{"compound": "MoTaS2Se2", "space_group": "P3m1", "method": "PBE+D3(BJ)", "formation energy from the elements [eV atom⁻¹]": -0.91}
{"compound": "BiSbTe3", "system": "sheet", "method": "HSE", "conduction band minimum below the vacuum level [eV]": 4.22}
{"compound": "GeSi3C4", "space_group": "R3m", "method": "GGA-PBEsol", "formation energy from the elements [eV atom⁻¹]": 0.57}
{"compound": "Au2Pb", "space_group": "Fd-3m", "system": "-1.6% biaxial strain in the (001) plane", "expt.": "unstrained Au2Pb (Fd-3m): band gap 0 eV (a metal, no gap)", "method": "GGA-PBEsol", "theoretical band-gap energy [eV]": 0.00}
{"compound": "HfBaN2", "space_group": "R3m", "system": "biaxially strained by -2.4% in the (0001) plane", "method": "GGA-PBEsol", "remark": "without LO-TO splitting", "maximum zone-center phonon frequency (no LO-TO splitting) [cm^-1]": 792}
{"compound": "Ni4PtFe3", "space_group": "P4/mmm", "system": "uniaxial [001] strain of -0.5%", "method": "GGA-PBEsol", "average Poisson strain [%]": 0.198}
{"compound": "HgCd2S2Se", "space_group": "P3m1", "system": "+1.6% biaxial strain in (0001), no Poisson relaxation", "method": "PBE+D3(BJ)", "strain energy [meV atom⁻¹]": 5.260, "avg. in-plane stress (+ = tension) [GPa]": 1.896}
{"compound": "ilmenite-type cadmium metagermanate", "expt.": "a = 5.099, c = 14.932 Å (structure refinement); CdGeO3 (diopside type, C2/c): density 5.7 g/cm³ (direct density measurement)", "method": "r²SCAN", "density [g/cm³]": 6.779, "mean nearest-neighbour distance [Å]": 1.954, "a-axis lattice constant [Å]": 5.125, "c [Å]": 15.06, "mean bond length between the Cd site and its 6 nearest neighbours [Å]": 2.341}
{"compound": "B3 magnesium monosulfide", "method": "AM05", "energy difference ΔE vs. the rock salt (B1) structure [meV atom⁻¹]": 58.53}
{"compound": "TiPt2NiSi4", "space_group": "Pm", "method": "GGA-PBE", "D(E) averaged from about 0.2 eV below to about 0.2 eV above E_F [states/eV per atom]": 0.569}
{"compound": "Pb3SeTe2", "space_group": "C2/m", "method": "SCAN", "volume [Å³ per atom]": 32.5}
{"compound": "MgCAg3", "space_group": "Pm-3m", "method": "RPBE", "volume [Å³ per atom]": 17.0}
{"compound": "anti-CdCl2-type Cs2O", "space_group": "R-3m", "system": "-1.2% biaxial strain in the (0001) plane", "method": "MS2", "hole conductivity effective mass (directional harmonic mean) [m_e]": 2.589, "strain energy [meV atom⁻¹]": 0.924, "avg. in-plane stress (+ = tension) [GPa]": -0.340}
{"compound": "corundum-type chromium sesquioxide", "expt.": "density 5.22 g/cm³ (eskolaite), a = 4.954, c = 13.584 Å (eskolaite, α-Al2O3 type, 299 K, X-ray diffraction)", "method": "GGA-PBEsol", "density [g/cm³]": 5.277, "mean nearest-neighbour distance [Å]": 1.956, "a-axis lattice constant [Å]": 4.971, "c [Å]": 13.41, "mean bond length between the Cr site and its 6 nearest neighbours [Å]": 1.985}
{"compound": "VHfCN", "space_group": "R3m", "method": "GGA-PBEsol", "D(E) averaged from about 0.2 eV below to about 0.2 eV above E_F [states/eV per atom]": 0.438, "Fermi-surface average of v_F [10⁵ m/s]": 4.105}
{"compound": "GaSc3N4", "space_group": "C2/m", "method": "PET-OMat-S+D3(BJ) (machine-learned potential)", "formation energy from the elements [eV atom⁻¹]": -1.61}
{"compound": "rutile MgF2", "space_group": "P42/mnm", "expt.": "highest zone-centre phonon 511.2 cm⁻¹ (rutile, single crystal, 300 K, Raman spectroscopy)", "method": "GGA-PBEsol", "remark": "without LO-TO splitting", "maximum zone-center phonon frequency (no LO-TO splitting) [cm^-1]": 500}
{"compound": "WO3", "space_group": "Pm-3m", "system": "-2% uniaxial strain along [110]", "expt.": "unstrained WO3 (P21/c): density 7.16 g/cm³ (crystalline, approximate)", "method": "GGA-PBE", "density [g/cm³]": 6.913, "mean nearest-neighbour distance [Å]": 1.909, "shortest O–X distance (X in the first shell) [Å]": 1.907, "d_max from O to its first coordination shell [Å]": 1.915, "average Poisson strain [%]": 0.678}
{"compound": "Ti4RuNi3Si4", "space_group": "Pm", "method": "r2SCAN+rVV10", "theoretical band-gap energy [eV]": 0.00}
{"compound": "β-PdBi2", "method": "r2SCAN+D3(BJ)", "formation energy from the elements [eV atom⁻¹]": -0.16}
{"compound": "Al2V3Ti3C4", "space_group": "P3m1", "method": "WC", "D(E) averaged from about 0.4 eV below to about 0.4 eV above E_F [states/eV per atom]": 0.435}
{"compound": "Ta2HfMgO8", "space_group": "P2", "method": "GGA-PBEsol", "bulk elastic modulus [GPa]": 172}
{"compound": "Ni3CoSi4", "space_group": "Pmc21", "system": "+2.4% biaxial strain in (001), no Poisson relaxation", "method": "GGA-PBE", "remark": "doubtful", "strain energy [meV atom⁻¹]": 14.37}
{"compound": "CrLiAs2O7", "space_group": "C2", "method": "PBE+U", "formation energy from the elements [eV atom⁻¹]": -1.97}